La6Sb3SeS2 (C2/m); r2SCAN; density: 5.952 g/cm³; mean distance to the nearest neighbour: 3.115 Å; lattice constant a: 14.07 Å; lattice constant b: 6.301 Å; lattice constant c: 8.897 Å; β of the conventional cell: 108.3 °
ordered In0.6Al0.4P0.6Sb0.4 (R3m); r²SCAN0; calculated smallest direct gap: 1.016 eV
PrOF (P4/nmm); MS-B86bl; largest spin moment on one atom: 1.883 μB
η-Ti3N2 (R-3m); MS-PBEl; volume: 11.3 Å³ per atom
SrScAgSe3 (Cmcm); PBEsol; formation energy: -1.41 eV per atom
MoO2 (Fm-3m); PBEsol; volume: 9.8 Å³ per atom [experiment: MoO2 (P21/c): volume 10.96 Å³/atom (diffraction)]
Hg3STe2 (C2); PBEsol; volume: 28.1 Å³ per atom
Li3ErBi2 (P-3m1); PBEsol; density: 7.567 g/cm³; mean distance to the nearest neighbour: 2.866 Å; lattice constant a: 4.645 Å; lattice constant c: 7.118 Å; mean distance from the Er site to its 14 nearest neighbours: 3.434 Å
1T-HfS2 (P-3m1), at 4 GPa; rev-vdW-DF2; volume: 20.2 Å³ per atom
LaFe2Si (R-3m); rVV10; formation energy: -0.32 eV per atom
TaNbV (Imma); TPSS (remark: doubtful: it includes the strain energy of another functional's geometry); formation energy: 0.06 eV per atom
Li2GeMoN4 (I-4), -1% biaxial strain in the (001) plane; r2SCAN (remark: without LO-TO splitting); highest zone-center phonon frequency: 928 cm⁻¹
Hg2Zn5S4Se3 (R3m); LDA (remark: doubtful: it includes the strain energy of another functional's geometry); formation energy: -0.61 eV per atom
Gd2Mn2Si5Ge (Amm2); r2SCAN; density of states within about 0.2 eV of the Fermi level: 0.519 states/eV per atom; spin polarisation near the Fermi level: -30.90 %; shear modulus (Hill average): 51.09 GPa; Young's modulus (Hill average): 130.8 GPa; largest spin moment on one atom: 7.026 μB; Poisson's ratio (Hill average): 0.280
ZnAlSbS (R3m); SCAN; calculated band gap: 0.18 eV
Pb3SrO4 (Cmmm); optB88-vdW; formation energy: -1.80 eV per atom